Simulation summary

Mg4NAsCl2 (space group I-4m2), on the lattice of Mg4NPCl2
functional: GGA-PBEsol
mean nearest-neighbor separation: 2.330 angstrom
average As-site bond length (6 nearest neighbors): 2.587 angstrom

Fe$_2$PdNi (space group P4/mmm, no. 123), ε$_{biax}$ = +3% in the (001) plane, all other strains zero
functional: GGA-PBEsol
mean nearest-neighbor separation: 2.616 angstrom
shortest Fe–neighbor distance in the first coordination shell: 2.616 angstrom
first-shell Fe bond distance (max.): 2.633 angstrom

K$_2$Sn$_2$CS (space group P3m1, no. 156), +2.25% shear deformation between [1-100] and [0001]
functional: GGA-PBE
mean nearest-neighbor separation: 2.679 angstrom
shortest C–neighbor distance in the first coordination shell: 2.281 angstrom
first-shell C bond distance (max.): 2.283 angstrom

ordered Hf$_{0.5}$Zr$_{0.5}$SeTe, isolated sheet, ε$_{biax}$ = +1.5% in plane
functional: GGA-PBEsol
mean nearest-neighbor separation: 2.730 angstrom
thickness t measured between outermost atomic centres: 3.312 angstrom
shortest Te–neighbor distance in the first coordination shell: 2.887 angstrom
first-shell Te bond distance (max.): 2.909 angstrom

ordered Sn$_{0.5}$Si$_{0.5}$O$_2$ (space group Cmmm, no. 65), ε$_{biax}$ = +1.5% in the (010) plane, all other strains zero
functional: GGA-PBEsol
mean nearest-neighbor separation: 1.864 angstrom
shortest Sn–neighbor distance in the first coordination shell: 2.049 angstrom
first-shell Sn bond distance (max.): 2.082 angstrom

BaPbRu$_2$O$_6$ (space group I-42m, no. 121), at the lattice parameters of SrPbRu$_2$O$_6$
functional: GGA-PBE
mean nearest-neighbor separation: 2.125 angstrom
average Ba-site bond length (8 nearest neighbors): 2.741 angstrom

Mg3Cd3As4 (space group P-42m), on the lattice of Mg3Cd3P4
functional: GGA-PBEsol
mean nearest-neighbor separation: 2.601 angstrom
average As-site bond length (6 nearest neighbors): 2.621 angstrom

Ge$_2$BiSbS$_5$ (space group Cm, no. 8), -1.5% strain along [001], no Poisson relaxation
functional: r²SCAN
mean nearest-neighbor separation: 2.469 angstrom
shortest Ge–neighbor distance in the first coordination shell: 2.352 angstrom
first-shell Ge bond distance (max.): 3.397 angstrom

ordered Hf$_{0.5}$Zr$_{0.5}$N (space group P4/mmm, no. 123), at the lattice parameters of HfZrC$_2$
functional: GGA-PBE
mean nearest-neighbor separation: 2.338 angstrom
average N-site bond length (6 nearest neighbors): 2.339 angstrom

ordered BaHf$_{0.5}$Zr$_{0.5}$O$_3$ (space group Fm-3m, no. 225), +3% strain along [110], no Poisson relaxation
functional: GGA-PBE
mean nearest-neighbor separation: 2.290 angstrom
shortest Hf–neighbor distance in the first coordination shell: 2.100 angstrom
first-shell Hf bond distance (max.): 2.130 angstrom

BeZn3Te4 (space group P3m1), +1.8% shear strain between [1-100] and [0001]
functional: GGA-PBEsol
mean nearest-neighbor separation: 2.551 angstrom
shortest Be–neighbor distance in the first coordination shell: 2.444 angstrom
first-shell Be bond distance (max.): 2.535 angstrom

Sr$_2$TiNbO$_6$ (space group Fm-3m, no. 225), +1.5% strain along [110], no Poisson relaxation
functional: GGA-PBEsol
mean nearest-neighbor separation: 2.141 angstrom
shortest Nb–neighbor distance in the first coordination shell: 1.993 angstrom
first-shell Nb bond distance (max.): 2.005 angstrom

TiTaNi$_2$Al$_4$ (space group Pmm2, no. 25), +2.25% shear deformation between [001] and [010]
functional: GGA-PBEsol
mean nearest-neighbor separation: 2.545 angstrom
shortest Al–neighbor distance in the first coordination shell: 2.437 angstrom
first-shell Al bond distance (max.): 3.239 angstrom

TiPt3SSe7 (space group P3m1), +2.4% biaxial strain in the (11-20) plane, other dimensions held
functional: PBE+D3(BJ)
mean nearest-neighbor separation: 2.520 angstrom
shortest Ti–neighbor distance in the first coordination shell: 2.480 angstrom
first-shell Ti bond distance (max.): 2.675 angstrom

Cs$_2$SrV$_4$O$_{12}$ (space group P4/mmm, no. 123), +3% strain along [001], no Poisson relaxation
functional: r²SCAN
mean nearest-neighbor separation: 1.905 angstrom
shortest Sr–neighbor distance in the first coordination shell: 2.658 angstrom
first-shell Sr bond distance (max.): 2.658 angstrom

BaTiO3 (space group C2221), +2.4% biaxial strain in the (001) plane, other dimensions held
functional: GGA-PBEsol
mean nearest-neighbor separation: 2.078 angstrom
shortest Ba–neighbor distance in the first coordination shell: 2.786 angstrom
first-shell Ba bond distance (max.): 3.064 angstrom

Y$_2$OSe$_2$, isolated sheet, at the lattice parameters of Bi$_2$OSe$_2$
functional: GGA-PBE
mean nearest-neighbor separation: 2.541 angstrom
thickness t measured between outermost atomic centres: 11.93 angstrom
mean first-shell distance at the Y site: 2.610 angstrom

AlGeN$_2$ (space group P6$_3$/mmc, no. 194), at the lattice parameters of GaGeN$_2$
functional: GGA-PBEsol
mean nearest-neighbor separation: 1.873 angstrom
average Al-site bond length (6 nearest neighbors): 2.057 angstrom

Sn$_3$SSe$_2$ (space group P-3m1, no. 164), at the lattice parameters of Pb$_3$SSe$_2$
functional: GGA-PBEsol
mean nearest-neighbor separation: 3.004 angstrom
average Sn-site bond length (6 nearest neighbors): 3.017 angstrom

Ir$_2$NiCuAl$_4$ (space group Cmmm, no. 65), +2.4% strain along [010], no Poisson relaxation
functional: GGA-PBEsol
mean nearest-neighbor separation: 2.554 angstrom
shortest Al–neighbor distance in the first coordination shell: 2.529 angstrom
first-shell Al bond distance (max.): 3.110 angstrom

NbW$_3$S$_8$ (space group Cm, no. 8), -3% strain along [010], no Poisson relaxation
functional: r²SCAN+D3(BJ)
mean nearest-neighbor separation: 2.394 angstrom
shortest W–neighbor distance in the first coordination shell: 2.389 angstrom
first-shell W bond distance (max.): 2.416 angstrom

wurtzite GaAs (space group P6$_3$mc, no. 186)
functional: LDA
mean nearest-neighbor separation: 2.423 angstrom
unit-cell parameter a: 3.948 angstrom
length of lattice vector c: 6.509 angstrom
average Ga-site bond length (4 nearest neighbors): 2.426 angstrom
measured: a = 3.989, c = 6.564 Å (powder)

ordered Hf$_{0.5}$Ti$_{0.5}$N (space group P-6m2, no. 187), +2.25% shear deformation between [11-20] and [1-100]
functional: r²SCAN
mean nearest-neighbor separation: 2.166 angstrom
shortest Ti–neighbor distance in the first coordination shell: 2.152 angstrom
first-shell Ti bond distance (max.): 2.193 angstrom

ordered Sn$_{0.4}$Si$_{0.6}$ (space group Cm, no. 8), ε$_{biax}$ = +2% in the (001) plane, all other strains zero
functional: r²SCAN
mean nearest-neighbor separation: 2.515 angstrom
shortest Si–neighbor distance in the first coordination shell: 2.407 angstrom
first-shell Si bond distance (max.): 2.652 angstrom